Computed values

compound	space group	functional	formation energy [eV atom⁻¹]	measured
Ag1 Ca1 Sn2 Te4	P4/mmm	r2SCAN+rVV10	-0.6	-
Sc2Ni2Ge	Immm	DFT (r2SCAN)	-0.7	-
B4 Os2 Re5	R$\bar{3}$m	DFT (r2SCAN)	-0.2	-
Cd1 Mn1 O6 V2	Amm2	r2SCAN+U	-2.2	-
La2 Li1 O6 Ta1	P2$_1$/c	DFT (r2SCAN)	-3.4	-
Al2 Lu12 Ni5	Imm2	DFT (r2SCAN)	-0.3	-
Fe17 La2	R$\bar{3}$m	DFT (r2SCAN)	0.1	-
Au3 Nb4 Os2 Ta6	Cmmm	DFT (r2SCAN)	-0.1	-
Ba1 Co2 O5 Y1	P4mm	r2SCAN+U	-2.4	Ba1 Co2 O5 Y1 (P4/mmm): formation enthalpy = -2044 kJ/mol, or -2.354 eV per atom (with 5.018 oxygen atoms per formula unit, at 298 K, by solution calorimetry)
Cu2 S3 Sn1	P1	r2SCAN+rVV10	-0.4	Cu2 S3 Sn1 (Cc): formation enthalpy = -264 kJ/mol (from its formation enthalpy from sulphides)
Ca4 Li3 Zn5	P$\bar{6}$m2	DFT (r2SCAN)	-0.2	-
Cu3Au-type NbIr$_3$	-	DFT (r2SCAN)	-0.7	-